Crystal, Symmetry, System, Theory, Remark, Result, measured
BP3Ta8, "P422, tetragonal", -, SevenNet-l3i5 (machine-learned potential), -, E_form -0.66 eV atom⁻¹, -
As2Ca3La3PS3, "Cm, monoclinic", -, TM, doubtful: it includes the strain energy of another functional's geometry, E_form -1.86 eV atom⁻¹, -
K2SrPbSn2O7, P3, -, LDA, -, harmonic average of the effective mass of holes over crystal directions 4.394 m₀, -
BrI2Na3, "Imm2, orthorhombic", using the Ag3BrI2 cell parameters, TASK, -, electron band mass 0.38 m₀, -
Ti-Co-Ni-Al compound Ti4CoNiAl5, "Pm, monoclinic", -, CHGNet 0.3.0 (machine-learned potential), -, V/N 15.6 Å3/atom, -
C10H8N6, "P2_1, monoclinic", -, rVV10, doubtful, harmonic average of the effective mass of holes over crystal directions 8.003 m₀, -
ordered SnS0.4Se0.4Te0.2, "R3m, rhombohedral", -0.8% isotropic strain within the (10-10) plane, HSE06, -, unit cell dimension c 52.72 Å, -
monoclinic C5Nb6, "C2/m, monoclinic", -, SevenNet-l3i5 (machine-learned potential), -, V/N 12.4 Å3/atom, volume = 12.00 Å³/atom (diffraction)
Zr2VN3, Immm, "+1% uniaxial strain along [100], other dimensions held", PBEsol, -, net magnetization 0.20 μB/atom, -
sodium gallium chloride Na4GaCl5, "C2/m, monoclinic", -, PBEsol, -, calculated bandgap energy 3.63 eV, -
CrFe5Al2, I4/mmm, +2.4% uniaxial strain along [001], PBEsol, -, average transverse strain -0.915 %, -
cadmium tin zinc telluride Cd2SnZn2Te5, "Cm, monoclinic", "ordering with Cm symmetry, 53% of pairs unlike", PBEsol, "doubtful: the cells may differ in a second way, such as a distortion that only some of them made, so their differences needn't come from the stated change", ΔE relative to the Imm2 configuration -4.983 meV atom⁻¹, -
vanadium ruthenium cobalt silicide VRuCoSi3, "Pmm2, orthorhombic", -, r2SCAN, -, V/N 14.0 Å3/atom, -
iron nickel germanide Fe5Ni6Ge, "C2/m, monoclinic", -, r2SCAN, -, V/N 11.3 Å3/atom, -
MoSeTe3V, "P3m1, trigonal", -, rVV10, -, net magnetization 0.15 μB/atom, -
Co-In compound Co7In, "Fm-3m, cubic", under an applied pressure of 5 GPa, PBEsol, -, net magnetization 1.26 μB/atom, -
brookite O2Ti, "Pbca, orthorhombic", shear strain of +5.4% between the [001] and [100] directions, PBEsol, -, electron band mass 1.46 m₀, "unstrained O2Ti (anatase, I41/amd): electron mass = 1 m_e (smallest effective mass, slightly oxygen-deficient)"
lead titanium oxide PbTi3O7, "P2_1/m, monoclinic", -2% strain applied along the [100] axis, GFN1-xTB (tight binding), -, V/N 10.6 Å3/atom, -
BrI2, "C2, monoclinic", -, PBEsol+D3(BJ), -, calculated bandgap energy 1.11 eV, -
barium copper chromium arsenide BaCuCrAs2, "I-4m2, tetragonal", spin-parallel state, HSE06, -, density of states within about 0.4 eV of the Fermi energy 0.276 states/eV per atom; spin polarization ratio near the Fermi energy 97.82 %; largest on-site spin moment 3.361 μ_B, -
Co-Au-Cu-Bi compound CoAu2CuBi2, "C2/m, monoclinic", -, r2SCAN, doubtful: it includes the strain energy of another functional's geometry, E_form 0.15 eV atom⁻¹, -
Mg-Mn-Rh compound MgMnRh2, "R-3m, rhombohedral", -, PET-OMat-S (machine-learned potential), -, shear modulus (VRH average) 57.88 GPa; VRH-averaged elastic modulus E 152.6 GPa; Poisson's ratio from the Hill-averaged bulk and shear moduli 0.319; longitudinal acoustic velocity (polycrystalline average) 5.113 km/s; polycrystalline transverse sound velocity 2.639 km/s; θD from the mean sound velocity 362.9 K, -
chromium cobalt germanide CrCo2Ge, "Fm-3m, cubic", -, LDA, -, density of states within about 0.2 eV of the Fermi energy 0.723 states/eV per atom; avg. Fermi velocity vF 1.692 10⁵ m/s; spin polarization ratio near the Fermi energy 87.95 %; largest on-site spin moment 1.959 μ_B, -
MnPt2Co3, C2/m, +0.75% uniaxial strain along [010], PBEsol, -, net magnetization 1.39 μB/atom, -
FHSr, "P4/nmm, tetragonal", -, PBEsol, -, E_form -2.26 eV atom⁻¹, -
L12 Ni3Pt, -, -, r2SCAN, -, largest on-site spin moment 0.852 μ_B, -
hafnium titanium chromium nitride Hf2TiCrN4, "Pmm2, orthorhombic", -1.6% isotropic strain within the (100) plane, SevenNet-l3i5 (machine-learned potential), -, V/N 10.5 Å3/atom, -
ordered Ga0.6Al0.4P0.8As0.2, "R3m, rhombohedral", -, SevenNet-0 (machine-learned potential), -, lowest Γ-point phonon frequency excluding acoustic modes (imaginary reported as negative) 47.23 1/cm, -
uranium copper silicide UCu2Si2, "I4/mmm, tetragonal", -, HSE06, -, density of states within about 0.4 eV of the Fermi energy 0.296 states/eV per atom; largest on-site spin moment 2.462 μ_B, "ordered moment = 2 μB (for U, neutron powder diffraction)"
zirconium tin sulfide ZrSnS4, "Imm2, orthorhombic", -, r2SCAN+rVV10, -, E_form -1.17 eV atom⁻¹, -
C16H4F6N2S2, "P-1, triclinic", -, LDA, doubtful, harmonic average of the effective mass of holes over crystal directions 6.614 m₀, -
Cr6FeCo5, Immm, -, PBEsol, -, V/N 11.0 Å3/atom, -